Computed values

1. HgZn2S3 (Imm2): PET-OMAD-S+D3(BJ) (machine-learned potential) mean lattice thermal conductivity at 300 K 4.455 W/(m K), mean lattice thermal conductivity at 300 K with a single isotope of each element 4.547 W/(m K)
2. SnGe2N4 (Imma), +0.5% biaxial strain in the (010) plane: PET-OMat-S (machine-learned potential) mean lattice thermal conductivity at 300 K 19.79 W/(m K), mean lattice thermal conductivity at 300 K with a single isotope of each element 20.66 W/(m K)
3. chalcopyrite As2SiZn (I-42d): PET-OMAD-S (machine-learned potential) mean lattice thermal conductivity at 300 K 19.71 W/(m K), lattice thermal conductivity across the c axis at 300 K 19.97 W/(m K), lattice thermal conductivity along the c axis at 300 K 19.20 W/(m K), mean lattice thermal conductivity at 300 K with a single isotope of each element 20.43 W/(m K); vs measured: thermal conductivity = 14 W/(m K) (298 K), thermal conductivity = 0.14 W/(cm K), or 14 W/(m K) (300 K)
4. wurtzite GeSi: PBEsol (remark: doubtful: two programs disagree under PBEsol) mean lattice thermal conductivity at 300 K 100.3 W/(m K), lattice thermal conductivity across the c axis at 300 K 104.4 W/(m K), lattice thermal conductivity along the c axis at 300 K 92.23 W/(m K), mean lattice thermal conductivity at 300 K with a single isotope of each element 131.6 W/(m K)
5. MgSe2Zn (P-4m2), 3/3 superlattice: r2SCAN mean lattice thermal conductivity at 300 K 12.52 W/(m K), lattice thermal conductivity across the c axis at 300 K 14.17 W/(m K), lattice thermal conductivity along the c axis at 300 K 9.224 W/(m K), mean lattice thermal conductivity at 300 K with a single isotope of each element 13.29 W/(m K)
6. Ge2STe (Cm), +1% biaxial strain in the (001) plane: PET-MAD-S 1.6 (machine-learned potential) (remark: doubtful: it relaxed to a cell whose proportions differ from the given one's by over 8%) mean lattice thermal conductivity at 300 K 1.522 W/(m K), mean lattice thermal conductivity at 300 K with a single isotope of each element 1.534 W/(m K)
7. CdS2Zn (Pmc21): PET-OMat-S (machine-learned potential) mean lattice thermal conductivity at 300 K 10.51 W/(m K), mean lattice thermal conductivity at 300 K with a single isotope of each element 11.01 W/(m K)
8. tetragonal HfO2: PET-OMat-S+D3(BJ) (machine-learned potential) mean lattice thermal conductivity at 300 K 4.275 W/(m K), lattice thermal conductivity across the c axis at 300 K 4.463 W/(m K), lattice thermal conductivity along the c axis at 300 K 3.897 W/(m K), mean lattice thermal conductivity at 300 K with a single isotope of each element 4.279 W/(m K); vs measured: HfO2 (monoclinic, P21/c): thermal conductivity = 1.14 W/(m K); HfO2 (phase not stated): thermal conductivity = 1.14 W/(m K) (298 to 698 K), thermal conductivity = 1.73 W/(m K) (ceramic, density 9.0 g/cm3)
9. cubic AsGa: PBEsol mean lattice thermal conductivity at 300 K 37.73 W/(m K), mean lattice thermal conductivity at 300 K with a single isotope of each element 38.51 W/(m K); vs measured: thermal conductivity = 0.46 W/(cm K) (300 K)
10. Mg2Zn3O5 (I4/mmm), +1% biaxial strain in the (001) plane: PET-OMAD-S+D3(BJ) (machine-learned potential) mean lattice thermal conductivity at 300 K 10.72 W/(m K), lattice thermal conductivity across the c axis at 300 K 11.48 W/(m K), mean lattice thermal conductivity at 300 K with a single isotope of each element 10.87 W/(m K)
11. Ge2Pb (P-3m1): r2SCAN (remark: doubtful; metallic, and in good metals electrons carry most of the heat; the lattice part leaves out scattering by electrons, so may be too high) mean lattice thermal conductivity at 300 K 8.566 W/(m K), lattice thermal conductivity across the c axis at 300 K 9.327 W/(m K), mean lattice thermal conductivity at 300 K with a single isotope of each element 8.773 W/(m K)
12. SrZnO2 (Pnma): PET-OMAD-S (machine-learned potential) mean lattice thermal conductivity at 300 K 4.024 W/(m K), mean lattice thermal conductivity at 300 K with a single isotope of each element 4.059 W/(m K)
13. AlN (R3m), external pressure of 2.5 GPa: PET-MAD-S 1.6 (machine-learned potential) mean lattice thermal conductivity at 300 K 221.9 W/(m K), lattice thermal conductivity across the c axis at 300 K 245.6 W/(m K), mean lattice thermal conductivity at 300 K with a single isotope of each element 222.1 W/(m K); vs measured: AlN (P63mc) at ambient pressure: thermal conductivity = 180 W/(m K) (ceramic, sintered), thermal conductivity = 285 W/(m K) (300 K)
14. CsO2Sb (C2/c): PET-OMat-S (machine-learned potential) mean lattice thermal conductivity at 300 K 0.925 W/(m K), mean lattice thermal conductivity at 300 K with a single isotope of each element 0.925 W/(m K)
15. MgO2 (Pa-3): PET-MAD-S 1.6 (machine-learned potential) mean lattice thermal conductivity at 300 K 35.39 W/(m K), mean lattice thermal conductivity at 300 K with a single isotope of each element 37.48 W/(m K)
16. CuAu-ordered AlGaN2 (P-4m2): PET-MAD-S 1.6 (machine-learned potential) mean lattice thermal conductivity at 300 K 145.2 W/(m K), lattice thermal conductivity across the c axis at 300 K 159.6 W/(m K), lattice thermal conductivity along the c axis at 300 K 116.2 W/(m K), mean lattice thermal conductivity at 300 K with a single isotope of each element 155.2 W/(m K)
17. MgLu2TiO6 (R-3): r2SCAN (remark: doubtful: two programs disagree under PBEsol) mean lattice thermal conductivity at 300 K 2.804 W/(m K), lattice thermal conductivity across the c axis at 300 K 2.966 W/(m K), lattice thermal conductivity along the c axis at 300 K 2.482 W/(m K), mean lattice thermal conductivity at 300 K with a single isotope of each element 2.816 W/(m K)
18. Al2GaN3 (I4/mmm): PET-OMat-S (machine-learned potential) mean lattice thermal conductivity at 300 K 20.28 W/(m K), lattice thermal conductivity across the c axis at 300 K 22.35 W/(m K), lattice thermal conductivity along the c axis at 300 K 16.14 W/(m K), mean lattice thermal conductivity at 300 K with a single isotope of each element 20.40 W/(m K)
19. wurtzite MgSe (P63mc): PET-OMat-S (machine-learned potential) mean lattice thermal conductivity at 300 K 18.66 W/(m K), lattice thermal conductivity across the c axis at 300 K 17.72 W/(m K), lattice thermal conductivity along the c axis at 300 K 20.54 W/(m K), mean lattice thermal conductivity at 300 K with a single isotope of each element 20.05 W/(m K)
20. AlGaMgO4 (Imma): PET-OMAD-S (machine-learned potential) mean lattice thermal conductivity at 300 K 35.46 W/(m K), mean lattice thermal conductivity at 300 K with a single isotope of each element 36.27 W/(m K)
21. Al2B3N5 (Imm2), -1% (001) biaxial strain: PET-OMAD-S+D3(BJ) (machine-learned potential) mean lattice thermal conductivity at 300 K 121.7 W/(m K), mean lattice thermal conductivity at 300 K with a single isotope of each element 126.3 W/(m K)
22. O4SiTi (Cmmm), external pressure of 20 GPa: PET-OMAD-S (machine-learned potential) mean lattice thermal conductivity at 300 K 43.09 W/(m K), mean lattice thermal conductivity at 300 K with a single isotope of each element 43.73 W/(m K)
23. ullmannite-type IrSSb: PET-MAD-S 1.6 (machine-learned potential) mean lattice thermal conductivity at 300 K 22.46 W/(m K), mean lattice thermal conductivity at 300 K with a single isotope of each element 22.80 W/(m K)
24. diamond-cubic Ge (Fd-3m), external pressure of 3 GPa: PBEsol mean lattice thermal conductivity at 300 K 55.98 W/(m K), mean lattice thermal conductivity at 300 K with a single isotope of each element 62.89 W/(m K); vs measured: Ge (Fd-3m) at ambient pressure: thermal conductivity = 0.58 W/(cm K), or 58 W/(m K) (300 K, intrinsic)
25. Mg2SiO4 (Fd-3m): r2SCAN mean lattice thermal conductivity at 300 K 35.73 W/(m K), mean lattice thermal conductivity at 300 K with a single isotope of each element 36.98 W/(m K); vs measured: Mg2SiO4 (forsterite, Pnma): thermal conductivity = 5.573 W/(m K)
26. CaLi2O2 (P-3m1): PET-OMat-S+D3(BJ) (machine-learned potential) mean lattice thermal conductivity at 300 K 11.13 W/(m K), lattice thermal conductivity across the c axis at 300 K 11.82 W/(m K), lattice thermal conductivity along the c axis at 300 K 9.754 W/(m K), mean lattice thermal conductivity at 300 K with a single isotope of each element 11.31 W/(m K)
27. LaNaSe2 (R-3m): PET-MAD-S 1.6 (machine-learned potential) mean lattice thermal conductivity at 300 K 2.791 W/(m K), lattice thermal conductivity across the c axis at 300 K 3.550 W/(m K), lattice thermal conductivity along the c axis at 300 K 1.272 W/(m K), mean lattice thermal conductivity at 300 K with a single isotope of each element 2.826 W/(m K)
28. HfS4Zr (P-3m1), 2/2 superlattice: PET-OMat-S+D3(BJ) (machine-learned potential) mean lattice thermal conductivity at 300 K 8.400 W/(m K), lattice thermal conductivity across the c axis at 300 K 11.94 W/(m K), lattice thermal conductivity along the c axis at 300 K 1.326 W/(m K), mean lattice thermal conductivity at 300 K with a single isotope of each element 8.523 W/(m K)
29. PbS2 (Pa-3): PBEsol (remark: doubtful) mean lattice thermal conductivity at 300 K 0.642 W/(m K), mean lattice thermal conductivity at 300 K with a single isotope of each element 0.642 W/(m K)
30. hafnon (HfO4Si): PET-MAD-S 1.6 (machine-learned potential) mean lattice thermal conductivity at 300 K 21.00 W/(m K), lattice thermal conductivity across the c axis at 300 K 19.00 W/(m K), lattice thermal conductivity along the c axis at 300 K 25.02 W/(m K), mean lattice thermal conductivity at 300 K with a single isotope of each element 21.17 W/(m K); vs measured: thermal conductivity = 11 W/(m K) (polycrystal, 295 K), thermal conductivity = 13.3 W/(m K) (polycrystal, 97.6% dense, 303 K, laser flash and hot disk)
31. AlGaInP3 (P3m1), +1% (0001) biaxial strain: PET-OMAD-S (machine-learned potential) mean lattice thermal conductivity at 300 K 29.64 W/(m K), lattice thermal conductivity across the c axis at 300 K 34.14 W/(m K), lattice thermal conductivity along the c axis at 300 K 20.63 W/(m K), mean lattice thermal conductivity at 300 K with a single isotope of each element 30.05 W/(m K)
32. HfO4Sn (Cmmm), 1/1 superlattice: PET-OMat-S (machine-learned potential) mean lattice thermal conductivity at 300 K 26.03 W/(m K), mean lattice thermal conductivity at 300 K with a single isotope of each element 26.47 W/(m K)